Computed values

At the r²SCAN0 level, Tl2Te3 in Cc shows an enthalpy of formation of -0.23 eV/atom. Experimentally, Tl2Te3 (C2/c) has a formation enthalpy of -90.2 kJ/mol (at 298 K, by electromotive force measurements). At the r²SCAN+D3 level, URu2Si2 in I4/mmm shows an enthalpy of formation of -0.82 eV/atom.